Simulation summary

Formula, Symmetry, Case, Theory, Remark, Calculated minimum vertical band gap [eV], experimental value
(100) orthorhombic In2AlSb2As surface, Imm2, 6.6 Å thick film, DFT-HSE06, -, 1.115, -
β-Ga2Se3, Cc, -, DFT-PBEsol, -, 1.039, "band gap 1.98 eV (β, 300 K, electrical)"
YSc2N3, -, "thin film exposing the (110) face, ~9 Å thick ({100} of the parent cubic lattice), outermost Y replaced by In", r2SCAN0, -, 2.483, -
(110) tetragonal silver indium sulfide surface, -, 6.3 Å thick film, DFT-PBE, -, 1.493, "bulk AgInS2 (chalcopyrite, I-42d): band gap 1.9 eV (298 K, low-temperature form)"
half-Heusler ScPdSb, F-43m, -, WC, -, 1.197, -
sinoite (disilicon dinitride oxide), -, "(110) facet, 9.4 Å thick film", DFT (LDA), -, 3.951, -
(11-20) trigonal In2AlP2As surface, P3m1, 6.1 Å thick film, HSEsol, -, 1.259, -
(110) rock-salt zinc oxide surface, -, 13.8 Å thick film, BLYP, doubtful: the gap is so narrow that the bands may be crossed or inverted, 0.131, "bulk ZnO (wurtzite, P63mc): band gap 3.37 eV"
tetragonal PbSnO2, P4/nmm, "two-dimensional (2D) nanosheet, 1L", PBE0@PBE, -, 4.180, -
rhombohedral antimony tribromide (SbBr3), R-3, "two-dimensional (2D) nanosheet, 3 monolayers", r2SCAN+D4, -, 2.997, -
rhombohedral cesium hexafluoroantimonate (CsSbF6), R-3, "(11-20) facet, 3.8 Å thick film", HSE06@PBE, -, 8.136, -
(100) tetragonal GaAl4As5 surface, I-4, 4.5 Å thick film, DFT-PBEsol, doubtful: the gap is so narrow that the bands may be crossed or inverted, 0.327, -
orthorhombic WMoO6, Pmn21, "two-dimensional (2D) nanosheet, 2 monolayers", HSE06@PBE, -, 3.937, -
2H-tungsten ditelluride, -, "two-dimensional (2D) nanosheet, 3 monolayers", rev-vdW-DF2, -, 1.018, -
GaAlO3, -, "thin film exposing the (100) face, slab thickness of about 12 Å, indexed in the ordered cell, Al atoms nearest the surface replaced with In", DFT-PBE, -, 2.277, -
mixed-valence perovskite CsAuBr3, -, -, revTPSS, -, 0.799, "optical gap 1.6 eV (distorted perovskite, optical reflectivity)"
monoclinic SnPtS2Se2, Pm, -, rev-vdW-DF2, -, 0.519, -
(010) monoclinic Ga5As4Sb surface, Cm, 4.1 Å thick film, HSE06@PBE, -, 2.230, -
hexagonal boron nitride (BN), P-6m2, "two-dimensional (2D) nanosheet, 1L", non-SCC DFTB+LJ (tight binding), -, 3.929, "BN (hexagonal layered, P63/mmc): smallest direct gap 6.36 eV (film, 300 K, photocurrent excitation spectroscopy)"
monoclinic hafnium titanate (HfTiO4), Pc, "(010) facet, 9.9 Å thick film", DFT-PBEsol, -, 3.091, -
(11-20) hexagonal Sr2AgAuBi2 surface, P-6m2, 4.9 Å thick film, HSE06+D3(BJ), -, 1.156, -
tetragonal Mg2SnSiN4, I-4, -, DFT-r2SCAN, -, 2.801, -
cadmium telluride (CdTe), -, "thin film exposing the (10-10) face, about 12 Å thick, with sulfur in place of the outermost tellurium", HSE06@PBE, -, 1.778, -
alpha-quartz silica, -, -, DFT-PBE, -, 6.113, "SiO2 (P42/mnm): optical gap 8.75 eV (single crystal, 290 K, optical absorption threshold)"